DFT results

| Compound | Symmetry | System | experiment | Theory | Remark | Result |
|---|---|---|---|---|---|---|
| Co7Ge | Im-3m | compare: mixture | - | RPBE | - | GGA-RPBE atomic volume 11.66 Å3/atom; ΔEf (RPBE) 0.041 eV atom⁻¹; RPBE max. site moment 1.83 μ_B |
| LaY2Ge6 | P-4m2 | compare: mixture | - | RPBE | - | GGA-RPBE atomic volume 22.96 Å3/atom; ΔEf (RPBE) -0.600 eV atom⁻¹ |
| ZnB2O4 | I-4 | compare: mixture | - | RPBE | - | GGA-RPBE atomic volume 8.77 Å3/atom; ΔEf (RPBE) -1.944 eV atom⁻¹ |
| V4C2N | P4_122 | compare: mixture | - | RPBE | - | GGA-RPBE atomic volume 10.16 Å3/atom; ΔEf (RPBE) -0.632 eV atom⁻¹ |
| MnHf3N3 | P4/mmm | compare: mixture | - | RPBE | - | GGA-RPBE atomic volume 12.14 Å3/atom; ΔEf (RPBE) -1.280 eV atom⁻¹; RPBE max. site moment 0.63 μ_B |
| SmZn5 | P6/mmm | compare: unasked | volume 17.68 Å³/atom (diffraction) | RPBE | 4f levels left out | GGA-RPBE atomic volume 18.21 Å3/atom; ΔEf (RPBE) -0.291 eV atom⁻¹ |
| TmRu3B2 | P6/mmm | compare: mixture | volume 12.97 Å³/atom (diffraction) | RPBE | 4f levels left out | GGA-RPBE atomic volume 13.31 Å3/atom; ΔEf (RPBE) -0.472 eV atom⁻¹ |
| Co2O2(SO4)·2H2O | I-4 | compare: mixture | - | RPBE | - | GGA-RPBE atomic volume 10.68 Å3/atom; ΔEf (RPBE) -0.938 eV atom⁻¹ |
| NaCu3S2 | P-42m | compare: mixture | - | RPBE | - | GGA-RPBE atomic volume 23.44 Å3/atom; ΔEf (RPBE) -0.413 eV atom⁻¹ |
| MgNi2Sb | Fm-3m | compare: mixture | volume 13.84 Å³/atom (diffraction) | RPBE | - | GGA-RPBE atomic volume 15.25 Å3/atom; ΔEf (RPBE) -0.207 eV atom⁻¹ |
| PbMnO3 | R-3m | compare: structure | - | RPBE | - | GGA-RPBE atomic volume 14.50 Å3/atom; ΔEf (RPBE) -1.332 eV atom⁻¹; RPBE max. site moment 2.43 μ_B |
| LiSrVO4 | P2_1/c | compare: mixture | - | RPBE | - | GGA-RPBE atomic volume 14.69 Å3/atom; ΔEf (RPBE) -2.565 eV atom⁻¹ |
| LiSr2FeN2 | P4_2/mnm | compare: mixture | - | RPBE | - | GGA-RPBE atomic volume 18.99 Å3/atom; ΔEf (RPBE) -0.390 eV atom⁻¹; RPBE max. site moment 2.31 μ_B |
| Mg2Cu2ZnSi | Cmcm | compare: mixture | - | RPBE | - | GGA-RPBE atomic volume 15.48 Å3/atom; ΔEf (RPBE) -0.171 eV atom⁻¹ |
| Ba2BC2N2(CN) | Cm | compare: mixture | - | RPBE | - | GGA-RPBE atomic volume 20.39 Å3/atom; ΔEf (RPBE) -0.290 eV atom⁻¹ |
| Cs2Li5Zn2Cl11 | R3 | compare: mixture | - | RPBE | - | GGA-RPBE atomic volume 34.27 Å3/atom; ΔEf (RPBE) -1.658 eV atom⁻¹ |